Simulation summary

In4Ga3BN8 [No. 6] / DFT-PBEsol / CBM effective mass: 0.08 m₀
In2GaN3 [No. 156] / SevenNet-l3i5 (machine-learned potential) / E_form: -0.07 eV/atom
ditungsten nitride (W2N) [No. 162], +1% biaxial strain in the (0001) plane / PET-OMat-S (machine-learned potential) / strain-induced change in total energy: 2.208 meV per atom / half-trace of the in-plane stress tensor (compression negative): 2.713 GPa
B2 indium(II) telluride / DFT-PBE / K_0: 38 GPa [measured: bulk modulus = 90.2 GPa (8-coordinate, high-pressure phase)]
PbSi3CGe3 [No. 25] / PET-OMAD-S (machine-learned potential) / lowest ω_opt(Γ) (< 0 if imaginary): 71.49 cm⁻¹
CdSiNSb [P3m1], +1.5% uniaxial strain along [1-100] / MACE-MPA-0 (machine-learned potential) (remark: without LO-TO splitting) / maximum zone-center phonon frequency (no LO-TO splitting): 785 cm⁻¹
Hf3Mo3Sn2 [No. 155], +2.4% biaxial strain in the (11-20) plane / SevenNet-l3i5 (machine-learned potential) / volume: 19.3 Å³/atom
Ga2NAs [No. 8], -1% biaxial strain in the (001) plane / DFT (LDA) / mean density of states in a window of roughly ±0.4 eV centred on E_F: 0.078 states/eV per atom
calcium carbonate (CaCO3) [No. 62], -0.8% biaxial strain in the (001) plane / DFT-PBEsol / m_h* (harmonic average over directions): 2.580 m₀ / strain-induced change in total energy: 0.459 meV per atom / half-trace of the in-plane stress tensor (compression negative): -0.671 GPa
TiVSi2 [No. 25] / MACE-MPA-0 (machine-learned potential) / volume: 13.7 Å³/atom
PtPI, isolated sheet, +1% biaxial strain in its plane / DFT (r2SCAN) / strain-induced change in total energy: 2.013 meV per atom / average in-plane stress σ_2D (+ tensile, − compressive): 0.873 N/m
hexagonal molybdenum(IV) telluride / GW (G0W0 from PBE) / calculated bandgap: 0.97 eV [measured: band gap = 0.83 eV (2H hexagonal)]
BAlNSb [No. 25] / PET-MAD-S 1.6 (machine-learned potential) (remark: without LO-TO splitting) / maximum zone-center phonon frequency (no LO-TO splitting): 846 cm⁻¹
CdSnSb2 [No. 156], +3% uniaxial strain along [0001] / DFT-PBEsol / volume: 34.7 Å³/atom
Ni3Sn4 [No. 12], -0.5% uniaxial strain along [010] / DFT-PBE / cell length a: 12.33 Å / cell parameter along the b axis: 4.078 Å / unit cell dimension c: 5.281 Å / volumetric mass density: 8.428 g cm⁻³ / ⟨d_NN⟩: 2.609 Å / smallest first-neighbour distance of nickel: 2.556 Å [measured: Ni3Sn4 (C2/m): a = 12.214, b = 4.06, c = 5.219 Å (diffraction, on the paper's own axes); unstrained Ni3Sn4 (C2/m): density = 8.65 g/cm³ (298 K)]
MgAlSe2I [P2/m] / PET-OMat-S+D3(BJ) (machine-learned potential) / G_Hill: 17.12 GPa / Hill-averaged Young's modulus: 44.32 GPa / Poisson's ratio ν_H in the Hill approximation: 0.294 / longitudinal sound velocity v_l (polycrystalline): 3.752 km s⁻¹ / transverse acoustic velocity v_T in polycrystalline form: 2.025 km s⁻¹ / elastic Debye temperature θ_D: 225.0 K